DFT (PBE) run on GaAlAs2 (100) in #31, 6.1-Å-thick slab finished: electron affinity = 4.83 eV
DFT-LDA run on Pb2ZrTiO6 in Imm2 finished: volume = 13.0 Å³/atom
Stillinger-Weber (force field) run on ZnCd3TeSe2S in #8 finished: shear modulus (Hill average) = 30.32 GPa, Young's modulus (Hill average) = 77.29 GPa, highest zone-centre vibration of the computed cell = 387.9 cm⁻¹, energy of mixing from Zn4TeSe2S and Cd4TeSe2S in the P-42m structure = 10.28 meV/atom, Poisson's ratio (Hill average) = 0.275, longitudinal speed of sound in a polycrystal = 4.208 km/s
PBE+D2 run on C in R-3m, sheet, 3 layers finished: work function = 4.29 eV [observed: C (graphene monolayer, P63/mmc): work function = 4.4 eV (monolayer, UPS)]
PBE+rVV10L run on WMoGeSi3 in Amm2, (010) surface, 9.1 Å film (remark: doubtful) finished: density of states within about 0.2 eV of the Fermi level = 0.507 states/eV per atom
DFT-LDA run on Pt2Pd2AlZn3 in #42 (remark: doubtful: it includes the strain energy of another functional's geometry) finished: energy of mixing from PtPdZn2 and PtPdAl2 in the Pmmm structure = -23.08 meV/atom
r2SCAN+rVV10 run on L10 FeNi (110) in #123, 8.7-Å-thick slab finished: magnetic moment = 1.80 μB/atom
DFT-LDA run on Nb2W2Mo in #139, Hf on the Nb site, doped with 10% hafnium finished: density of states within about 0.4 eV of the Fermi level = 0.548 states/eV per atom
PBE+D3 run on 1T-SnSSe, freestanding sheet, 1L (remark: doubtful) finished: electron affinity = 5.35 eV
DFT (PBEsol) run on K3NaTeSeO6 in #143 finished: static dielectric constant = 9.4
MS2 run on Pb2Si in #44 finished: density of states within about 0.2 eV of the Fermi level = 0.189 states/eV per atom
DFT (PBE) run on VCoSi in #216, neutral vanadium on the Si site, supercell of 24 atoms finished: mean outward shift of the defect site's first shell of neighbours = -0.034 Å, largest shift of a host atom = 0.050 Å
r2SCAN+rVV10 run on AuAgAl in #160 (remark: doubtful: it includes the strain energy of another functional's geometry) finished: formation energy = -0.13 eV/atom
PET-OMat-S (machine-learned potential) run on La2Ir2I in #194, neutral I vacancy, vs. pure elements, 30 atoms/cell finished: formation energy = 3.23 eV
PBE+D3(BJ) run on tetragonal potassium bifluoride, Rb on the K site, substituted fraction x = 1/8 finished: theoretical widest gap near the Fermi level = 7.222 eV, theoretical gap between filled and empty levels = 7.222 eV
HSE06@PBE run on mercury telluride, (110) thin film, approx. thickness 7 Å, Se instead of the outermost Te finished: theoretical smallest direct gap = 0.985 eV